Computed values

At the r2SCAN+rVV10 level, scandium nickel telluride (Sc7Ni2Te2) in Imm2 (uniaxial strain ∥ [100]: -1.5%) shows a density of states within about 0.4 eV of the Fermi energy of 0.816 states/eV per atom, a strain energy per atom of 1.555 meV per atom and a uniaxial stress (tension positive) of -1.614 GPa.
According to mBEEF, hafnium zirconium niobium sulfide (HfZr2NbS8) in I4/mmm has a density of states within about 0.4 eV of the Fermi energy of 0.456 states/eV per atom.
At the r2SCAN+SOC level, niobium tantalum iridium oxide (Nb2TaIrO8) in Imm2 shows a density of states within about 0.4 eV of the Fermi energy of 0.327 states/eV per atom.
According to r2SCAN, Sr2N2S in C2/c (on the lattice of Ca2N2S) has a density of states within about 0.4 eV of the Fermi energy of 0.526 states/eV per atom.
At the r2SCAN+rVV10 level, Zr2W2S5Se3 in P3m1 shows a density of states within about 0.4 eV of the Fermi energy of 0.314 states/eV per atom.
At the HSE06 level, Mg5Zn in Pmma shows a density of states within about 0.4 eV of the Fermi energy of 0.321 states/eV per atom.
At the vdW-DF-cx level, La9Ru2Sn3 intermetallic in P-3m1 shows a density of states within about 0.4 eV of the Fermi energy of 0.830 states/eV per atom.
According to GAM, Zr4PtIn2Ga in I4mm has a density of states within about 0.4 eV of the Fermi energy of 0.766 states/eV per atom.
At the SG4 level, Au8AgSn2 intermetallic in C2/m (-1.5% strain along the [100] axis, no transverse cell relaxation) shows a density of states within about 0.4 eV of the Fermi energy of 0.290 states/eV per atom.
According to r2SCAN, zirconium indium sulfide (Zr3In2S6) in C2/m (ε_biax = -2.25% in the (010) plane, all other strains zero) has a density of states within about 0.4 eV of the Fermi energy of 0.359 states/eV per atom, a strain energy per atom of 8.361 meV per atom and a half-trace of the in-plane stress tensor (compression negative) of -2.528 GPa.
According to LDA, FePdCu2 intermetallic in I-4m2 (parallel (FM) spin order) has a density of states within about 0.4 eV of the Fermi energy of 0.809 states/eV per atom, a spin polarisation near the Fermi level of -62.72 % and a maximum spin magnetic moment on a single atom of 2.761 μ_B.
According to HSE06, Ti2W2S5Se3 in P3m1 has a density of states within about 0.4 eV of the Fermi energy of 0.240 states/eV per atom.
At the PBEsol level, MgPd4Zn2Ga intermetallic in Cmmm (P = 16 GPa) shows a density of states within about 0.4 eV of the Fermi energy of 0.271 states/eV per atom.
According to PBEsol, Fe5Ni6Ga in C2/m has a density of states within about 0.4 eV of the Fermi energy of 0.820 states/eV per atom, a spin polarisation near the Fermi level of -35.33 % and a maximum spin magnetic moment on a single atom of 2.549 μ_B.
At the r2SCAN level, PbHgTe2 in C2/m (-0.8% biaxial strain in the (010) plane) shows a density of states within about 0.4 eV of the Fermi energy of 0.304 states/eV per atom, a strain energy per atom of 0.776 meV per atom and a half-trace of the in-plane stress tensor (compression negative) of -0.445 GPa.
At the BEEF-vdW level, molybdenum tungsten iridium germanide (MoWIr6Ge8) in R3 (P = 8 GPa) shows a density of states within about 0.4 eV of the Fermi energy of 0.488 states/eV per atom.
At the r2SCAN level, NbHfCS in P63mc shows a density of states within about 0.4 eV of the Fermi energy of 0.336 states/eV per atom and a total energy with respect to the P-6m2-ordered phase of 0.342 meV per atom.
According to LAK, Hf3Fe intermetallic in Pnma has a density of states within about 0.4 eV of the Fermi energy of 0.962 states/eV per atom.
At the r2SCAN level, yttrium silicide (YSi3) in Pm-3m shows a density of states within about 0.4 eV of the Fermi energy of 0.405 states/eV per atom, a G_H of 50.36 GPa, an E_VRH of 126.1 GPa, an elastic stiffness c11 of 132.4 GPa, an elastic stiffness c12 of 56.96 GPa and an elastic stiffness c13 of 63.21 GPa.
At the LDA level, NbMo2O8 in P-3m1 (on the lattice of CrMo2O8) shows a density of states within about 0.4 eV of the Fermi energy of 0.264 states/eV per atom.
According to r2SCAN, U2RhIn8 intermetallic in P4/mmm (remark: not the ground state) has a density of states within about 0.4 eV of the Fermi energy of 0.475 states/eV per atom, a spin polarisation near the Fermi level of 14.10 % and a maximum spin magnetic moment on a single atom of 2.540 μ_B. As measured, U2RhIn8 (P4/mmm) has an ordered moment of 1.7 μB (single crystal, for U, single-crystal neutron diffraction).
According to LDA, chromium silver mercury selenide (Cr4AgHgSe8) in F-43m has a density of states within about 0.4 eV of the Fermi energy of 0.333 states/eV per atom, a spin polarisation near the Fermi level of 69.11 % and a maximum spin magnetic moment on a single atom of 2.745 μ_B.
According to r2SCAN+D3(BJ)-ATM, tetragonal Nb5Ge3 (biaxial ε_∥ = +0.5%, (100) plane) has a density of states within about 0.4 eV of the Fermi energy of 0.418 states/eV per atom.
At the HISS level, NbMnAl intermetallic in P63/mmc (non-spin-polarized) shows a density of states within about 0.4 eV of the Fermi energy of 0.590 states/eV per atom and an energy difference ΔE with respect to the ferromagnetically initialised state of 3077 meV per Mn atom.